Calculated properties

We ran rVV10 on triclinic C16H12N8Se2 (P-1) and found that its V/N is 10.5 Å3/atom.
We ran SevenNet-0 (machine-learned potential) on calcite-type FeBO3 (R-3c) (-2% uniaxial strain along [0001]) and found that its V/N is 9.2 Å3/atom. As measured, unstrained FeBO3 (R-3c) has a volume of 8.95 Å³/atom (diffraction).
When triclinic C6H5FN2 (P-1) is calculated with r2SCAN+D4, the V/N is 10.1 Å3/atom.
When tetragonal GeSe (I4/mmm) is calculated with rev-vdW-DF2, the V/N is 22.4 Å3/atom. When GeSe (Pnma) is measured, the volume is 22.91 Å³/atom (diffraction).
We ran PET-OMAD-S (machine-learned potential) on Ti6C3N (C2) and found that its V/N is 11.7 Å3/atom.
We ran GGA-PBEsol on rhombohedral SnLa2SrO6 (R-3) and found that its V/N is 15.5 Å3/atom.
When tetragonal SnRb2H5F (I4mm) is calculated with PET-OMat-S (machine-learned potential), the V/N is 18.5 Å3/atom.
We ran GGA-PBEsol on palmierite-type Ba3Nb2O8 (R-3m) (+1% biaxial strain in the (0001) plane) and found that its V/N is 17.2 Å3/atom. As measured, unstrained Ba3Nb2O8 (R-3m) has a volume of 17.29 Å³/atom (diffraction).
We ran r2SCAN+D3(BJ) on BiSe2 (C2/m) (+0.75% biaxial strain in the (001) plane) and found that its V/N is 28.1 Å3/atom.
We ran GGA-PBEsol on orthorhombic ZnCu2GeS4 (Ama2) and found that its V/N is 18.2 Å3/atom.
When rhombohedral ReTiS3Se (R3m) is calculated with r2SCAN+D3(BJ), the V/N is 18.6 Å3/atom.
When C4H5N3O2 (P1) (+3% uniaxial strain along [100]) is calculated with rVV10, the V/N is 9.3 Å3/atom. Experiment gives unstrained C4H5N3O2 (P1) a volume of 9.69 Å³/atom (105 K, diffraction).
When tetragonal NiPt3MnRu (P4mm) (at 2 GPa) is calculated with r2SCAN meta-GGA (remark: doubtful), the V/N is 14.0 Å3/atom.
When trigonal Sb2Te3 (P-3m1) (+1% uniaxial strain along [1-100]) is calculated with r2SCAN+D3(BJ), the V/N is 33.5 Å3/atom. In experiments on unstrained Sb2Te3 (R-3m), the volume is 31.97 Å³/atom (302 K, diffraction).
When rhombohedral ZrTi5VN7 (R3m) is calculated with GGA-PBEsol, the V/N is 9.5 Å3/atom.
We ran GGA-PBEsol on orthorhombic Ga4BaO7 (Pmn2_1) (-1% biaxial strain in the (001) plane) and found that its V/N is 14.0 Å3/atom.
When orthorhombic AlIn3O6 (Cmc2_1) is calculated with MACE-MPA-0 (machine-learned potential), the V/N is 12.6 Å3/atom.
We ran r2SCAN meta-GGA on cubic AlIn4CuO8 (F-43m) and found that its V/N is 12.5 Å3/atom.
We ran GGA-PBEsol on La2CuP2O (C2/m) (-0.5% biaxial strain in the (001) plane) and found that its V/N is 19.3 Å3/atom.
We ran MACE-MPA-0 (machine-learned potential) on Ga4Fe4N (I4/mmm) and found that its V/N is 12.3 Å3/atom.
When tetragonal AuRuMn2Sb2 (P-4m2) (+3% uniaxial strain along [110]) is calculated with rMS-RPBEl, the V/N is 20.2 Å3/atom.
When cubic VCuO3 (Im-3) (+0.8% biaxial strain in the (111) plane) is calculated with MACE-MPA-0 (machine-learned potential) (remark: doubtful: the cells may differ in a second way, such as a distortion that only some of them made, so their differences needn't come from the stated change), the V/N is 10.1 Å3/atom.
When cubic Pb (Im-3m) is calculated with GGA-PBEsol, the V/N is 29.8 Å3/atom. In experiments on Pb (Fm-3m), the volume is 30.32 Å³/atom (diffraction).
We ran r2SCAN meta-GGA on hexagonal CeSF (P6_3/mmc) and found that its V/N is 18.8 Å3/atom. When CeSF (P4/nmm) is measured, the volume is 18.45 Å³/atom (diffraction).
We ran GGA-PBEsol on orthorhombic CuV3 (Cmmm) and found that its V/N is 12.5 Å3/atom.
When trigonal In3AsSb2 (P-3m1) (P-3m1 order with 33% unlike pairs) is calculated with GGA-PBEsol, the V/N is 25.9 Å3/atom.
We ran GGA-PBEsol on trigonal HfLaSbO6 (P312) (-0.5% biaxial strain in the (11-20) plane) and found that its V/N is 14.2 Å3/atom.
When rhombohedral Ti2WSi2C5 (R3m) (at 5 GPa) is calculated with r2SCAN meta-GGA, the V/N is 11.7 Å3/atom.
We ran MACE-MPA-0 (machine-learned potential) on rhombohedral W5Nb2 (R-3m) (-1% biaxial strain in the (11-20) plane) and found that its V/N is 16.4 Å3/atom.
We ran PET-MAD-S 1.6 (machine-learned potential) on cubic AgV3 (Pm-3m) and found that its V/N is 14.5 Å3/atom.
When tetragonal Ag2TaHf5 (P-4m2) (+1.2% uniaxial strain along [001]) is calculated with r2SCAN meta-GGA, the V/N is 20.1 Å3/atom.
When rhombohedral PtAgSr6 (R-3) is calculated with PET-OMat-S (machine-learned potential), the V/N is 45.1 Å3/atom.